Computed values

| crystal | symmetry | system | functional | atomic volume [A^3/atom] | measured |
|---|---|---|---|---|---|
| CrTa3N4 | R-3m | - | GGA-PBE | 10.3 | - |
| Bi3Se4Br | #12 | +0.8% uniaxial strain along [010] | GGA-PBEsol | 28.1 | - |
| ordered Hf0.5Ti0.5O2 | #11 | - | r²SCAN | 10.7 | - |
| InCdScO4 | #160 | - | DFT-LDA | 13.3 | - |
| ordered MgS0.6Se0.4 | #160 | - | DFT-LDA | 23.8 | - |
| hexagonal FeGe | #191 | - | DFT-LDA | 13.4 | FeGe (P213): volume = 12.89 Å³/atom (diffraction) |
| VZrS4 | #164 | +1% biaxial strain in the (0001) plane | PBE+D3(BJ) | 19.3 | - |
| AlInYN3 | #156 | -1% biaxial strain in the (0001) plane | MACE-MPA-0 (machine-learned potential) | 11.9 | - |